First-principles data

In4SnO8 (space group No. 12) by PBEsol -> formation enthalpy -1.58 eV atom⁻¹
HfSn2S4Se2 (space group Cm), -1.2% biaxial strain in the (001) plane by r2SCAN+D3(BJ) -> computed band gap 0.70 eV
SmRh3C (space group No. 221) by HSE06 -> computed band gap 0.00 eV
r-BN (space group R3m) by GFN1-xTB (tight binding) -> atomic volume 9.2 Å³/atom [observed: BN (F-43m): volume 5.91 Å³/atom (diffraction)]
Sc6As2PSe3 (space group C2/m) by r²SCAN -> density of states within about 0.4 eV of the Fermi energy 0.404 states/eV per atom, highest Gamma-point phonon wavenumber of the calculated cell 310.1 cm-1, enthalpy of mixing ΔH_mix from the P4/mmm end members Sc2AsSe and Sc2PSe -1.235 meV per atom
Bi4TeSO12 (space group No. 21) by r2SCAN+D3(BJ)-ATM (remark: doubtful) -> mh* (harmonic average over directions) 1.629 m_0
Li2In (space group I4/mmm) by optB88-vdW -> atomic volume 18.9 Å³/atom
VTi3 (space group No. 225) by r²SCAN -> net spin moment 1.41 μB per atom
NbCo (space group No. 10) by HSE06 -> minimum optical phonon frequency ω_min at the Γ point (imaginary modes negative) 60.14 cm-1
SnGe4Se4Te (space group No. 160), +1.5% biaxial strain in the (0001) plane, other dimensions held by r²SCAN (remark: without LO-TO splitting) -> ω_max(Γ) 196 cm-1
SrScCuTe3 (space group P21/m) by PBEsol -> minimum optical phonon frequency ω_min at the Γ point (imaginary modes negative) 35.04 cm-1
IO2F (space group No. 9), +3% biaxial strain in the (010) plane by HSE06+D3(BJ) (remark: doubtful: it relaxed to a cell whose proportions differ from the given one's by over 8%) -> computed band gap 4.36 eV
KNa2CuO2 (space group No. 107) by TASK -> computed band gap 3.12 eV
BiSeCl (space group Cmc21) by r2SCAN+D3(BJ) -> lattice parameter along the a axis 4.101 Å, unit-cell parameter b 7.101 Å, lattice parameter c 12.27 Å, crystallographic density Dx 6.009 g/cm³, mean distance to the closest neighbouring atom 2.866 Å, average distance from Cl to its 3 nearest neighbors 2.936 Å
CsGeSbI6 (space group P312), at 2 GPa by PBE0 -> computed band gap 3.49 eV
Ca2MgNP (space group No. 123) by WC -> atomic volume 18.4 Å³/atom